First-principles data

Crystal  Symmetry  Case  observed  Method  Remark  Result
YGaAl2N4  Pm  -  -  PBEsol  -  cell volume per atom 12.4 Å^3/atom
In6PAs3Sb2  Cm  -  -  PET-OMAD-S (machine-learned potential)  without LO-TO splitting  ω_max(Γ) 293 cm⁻¹
CuInC2O6  R-3  at 1.5 GPa  -  PET-OMat-S (machine-learned potential)  -  cell volume per atom 10.7 Å^3/atom
TiHf2VO8  Pmmm  -  -  LDA  -  formation energy from the elements -3.45 eV/atom
Au  Fm-3m  -  volume = 16.88 Å³/atom (293 K, diffraction)  r2SCAN  -  cell volume per atom 17.8 Å^3/atom
brownmillerite Ba2In2O5  -  -2.25% uniaxial strain along [100]  Ba2In2O5 (Ima2): optical gap = 2.94 eV (at an unstated temperature, by diffuse reflectance spectroscopy, on a polycrystal)  HSE06@PBE  -  theoretical VBM–CBM gap 2.35 eV
ordered In0.75Al0.25N  Pm  -  -  PBEsol  -  harmonic mean of the directional hole effective masses 0.166 mₑ
Ga3AlP3Sb  Pmm2  -  -  LDA  -  formation energy from the elements -0.32 eV/atom
RbCdScN2  P-4m2  -  -  LDA  -  theoretical smallest valence-to-conduction band gap at the same k-point 1.486 eV
Na3As  P63/mmc  -  -  optB86b-vdW  -  minimum optical phonon frequency ω_min at the Γ point (imaginary modes negative) 57.78 cm⁻¹
CrCuSeTe  P3m1  -  -  PW91  -  magnetic moment per atom 0.76 μ_B/atom
zinc-blende SiGe  F-43m  -  -  GFN1-xTB (tight binding)  -  polycrystalline shear modulus in the Voigt-Reuss-Hill approximation 39.41 GPa; aggregate Young's modulus Y (VRH) 100.9 GPa; c11 114.8 GPa; c12 57.25 GPa; c44 48.65 GPa; Poisson's ratio (Hill) 0.280
ordered W0.375Mo0.625N  P-6m2  -0.75% biaxial strain in the (0001) plane  -  MACE-MPA-0 (machine-learned potential)  -  cell volume per atom 9.8 Å^3/atom
SnSiC2  P63mc  -  -  HSE06@PBE  -  theoretical VBM–CBM gap 2.48 eV
ordered Hf0.5Zr0.5Ge  Cmmm  at 5 GPa  -  r2SCAN  -  DOS within ~0.2 eV of EF 0.341 states/eV per atom; Fermi velocity averaged over the Fermi surface 5.181 10⁵ m/s
ilmenite-type LiTaO3  R-3  -  LiTaO3 (R3c): volume = 10.57 Å³/atom (293 K, diffraction)  PBE  -  cell volume per atom 11.5 Å^3/atom
NiGa2S4  C2/m  +1.5% uniaxial strain along [010]  -  rev-vdW-DF2  -  longest S–neighbour distance in the first coordination sphere 2.406 angstrom; average strain perpendicular to the loading direction -0.356 %
TiSi2O6  C222  at 4 GPa  -  PBE  -  lattice constant a 5.138 angstrom; cell parameter along the b axis 9.357 angstrom; c lattice constant 5.829 angstrom; mass density 2.370 g/cm3; mean nearest-neighbour distance 1.645 angstrom; average Ti-site bond length (4 nearest neighbors) 1.800 angstrom
wurtzite AlAs  P63mc  -  AlAs (F-43m): shear modulus = 42.4 GPa, Young's modulus = 116 GPa, Poisson's ratio = 0.27; AlAs (sphalerite, F-43m): microindentation hardness = 5 GPa (50 g load)  r2SCAN  -  polycrystalline shear modulus in the Voigt-Reuss-Hill approximation 43.62 GPa; aggregate Young's modulus Y (VRH) 109.9 GPa; ΔE relative to Pa-3 -173.1 meV/atom; Poisson's ratio (Hill) 0.260; empirically estimated Vickers hardness 6.587 GPa
LaScAl2O6  P-3m1  +1% biaxial strain in the (10-10) plane  -  PBE  -  c lattice constant 11.65 angstrom; mass density 4.542 g/cm3; mean nearest-neighbour distance 1.948 angstrom; shortest La–neighbor distance in the first coordination shell 2.366 angstrom; longest La–neighbour distance in the first coordination sphere 2.368 angstrom; lattice strain perpendicular to the (10-10) planes -1.218 %
Cd5ZnS3Se3  P3m1  +1% biaxial strain in the (0001) plane  -  Stillinger-Weber (force field)  -  strain-induced change in total energy 2.000 meV/atom; average in-plane normal stress (+ tensile, − compressive) 1.249 GPa
Pb2ZrTiO6  P4mm  -0.8% uniaxial strain along [100]  -  PBEsol  -  cell volume per atom 13.5 Å^3/atom
CoTiNi2Ge4  Pm  -  -  PBE  -  DOS within ~0.2 eV of EF 0.570 states/eV per atom
Zr3Si3N8  R3  +1% uniaxial strain along [0001], other dimensions held  -  PBE0@PBE  -  theoretical VBM–CBM gap 4.45 eV
Co2PdPtCu4  P4mm  -  -  PBE  -  cell volume per atom 12.7 Å^3/atom
Fe2Co7Pt  P3m1  -  -  PET-OMat-S (machine-learned potential)  -  c44 34.14 GPa; Poisson's ratio (Hill) 0.350; polycrystalline P-wave velocity 4.747 km/s; S-wave velocity of the polycrystalline material 2.280 km/s; θD from elastic constants 336.3 K
rock-salt AlN  -  at 10 GPa  AlN (F-43m): smallest direct gap = 5.93 eV (film, spectroscopic ellipsometry)  PBEsol  -  theoretical smallest valence-to-conduction band gap at the same k-point 6.045 eV
LaBiAl2O6  P4/nbm  -  -  LDA  doubtful: it includes the strain energy of another functional's geometry  E − E(I-42m ordering) 4.029 meV/atom
CsBa2AsBr2  P-6m2  -0.75% biaxial strain in the (0001) plane  -  PBEsol  -  cell volume per atom 39.4 Å^3/atom
cubic perovskite YAlO3  Pm-3m  -  YAlO3 (GdFeO3 type, Pnma): density = 5.36 g/cm³  PBE  -  lattice constant a 3.713 angstrom; mass density 5.317 g/cm3; mean nearest-neighbour distance 2.010 angstrom; shortest O–neighbor distance in the first coordination shell 1.856 angstrom; longest O–neighbour distance in the first coordination sphere 1.856 angstrom
NiAs-type MoN  P63/mmc  -  -  PBEsol  without LO-TO splitting  ω_max(Γ) 589 cm⁻¹
Na4TiP2O9  Cmme  -  -  PBEsol  -  lattice constant a 7.018 angstrom; cell parameter along the b axis 15.55 angstrom; c lattice constant 7.607 angstrom; mass density 2.766 g/cm3; mean nearest-neighbour distance 1.777 angstrom; shortest P–neighbor distance in the first coordination shell 1.524 angstrom